Computed values

AgCuIn in No. 107, +1% uniaxial strain along [001], other dimensions held / GGA-PBE / mean density of states in a window of roughly ±0.2 eV centred on EF: 0.257 states/eV per atom / Fermi velocity averaged over the Fermi surface: 11.77 10⁵ m/s
YNbO4 in No. 115 / SevenNet-l3i5 (machine-learned potential) / E_f: -2.85 eV per atom
ZrIr4Al in F-43m / SevenNet-l3i5 (machine-learned potential) / Hill shear modulus: 55.79 GPa / VRH Young's modulus: 156.5 GPa / C11: 303.5 GPa / C12: 250.5 GPa / C44: 91.34 GPa
NaBiRu2O6 in No. 123 / MACE-MPA-0 (machine-learned potential) / E_f: -1.16 eV per atom
PdCuAl4 in P4/mmm / GGA-PBE / lattice parameter a: 4.195 Å / lattice parameter c: 5.797 Å / ρ_calc: 4.523 g cm⁻³ / average nearest-neighbor distance: 2.536 Å
tetragonal ZrO2 / PBE0 / theoretical energy gap: 6.49 eV; vs experiment: band gap 5.8 eV (tetragonal)
Ni3Ag3Bi2 in No. 6, on the lattice of Ni3Ag3Sn2 / GGA-PBE / mean density of states in a window of roughly ±0.2 eV centred on EF: 0.514 states/eV per atom
B31 NiSi, +3% biaxial strain in the (001) plane, other dimensions held / PET-OMat-S (machine-learned potential) / lowest optical phonon frequency at Γ (imaginary shown as negative): 136.2 cm-1
SiCO4 in No. 3, +4.5% biaxial strain in the (001) plane, other dimensions held / HSE06@PBE / theoretical energy gap: 7.99 eV
Sb2Te3 in No. 166, +0.75% uniaxial strain along [11-20] / PET-OMAD-S+D3(BJ) (machine-learned potential) (remark: without LO-TO splitting) / highest phonon wavenumber at q = 0 (without LO–TO splitting): 162 cm-1; vs experiment: unstrained Sb2Te3 (rhombohedral, R-3m): highest zone-centre phonon 165 cm⁻¹ (Raman spectroscopy)
Ni5Au3 in No. 139, -3% biaxial strain in the (110) plane / r²SCAN / magnetization M: 0.39 μB per atom
TiTa2W3 in No. 10 / GGA-PBEsol / mean density of states in a window of roughly ±0.2 eV centred on EF: 0.972 states/eV per atom
Pt2InBi in No. 31 / GGA-PBEsol / mean density of states in a window of roughly ±0.2 eV centred on EF: 0.492 states/eV per atom
seifertite (SiO2) in No. 60 / PET-OMat-S (machine-learned potential) / B0: 292 GPa; vs experiment: SiO2 (rutile type, P42/mnm): bulk modulus 313 GPa (single crystal, single-crystal XRD compression)
AgFeF4 in No. 65, -0.5% uniaxial strain along [100] / PBE+U / atomic volume: 15.1 Å^3/atom
InGa2N3 in No. 44, at 1 GPa / PET-MAD-S 1.6 (machine-learned potential) / Hill shear modulus: 87.26 GPa / VRH Young's modulus: 224.4 GPa / Poisson's ratio from the Hill-averaged bulk and shear moduli: 0.286 / aggregate compressional wave velocity VP: 6.678 km s⁻¹ / polycrystalline transverse sound velocity: 3.658 km s⁻¹ / Debye temperature ΘD from the average sound velocity: 522.2 K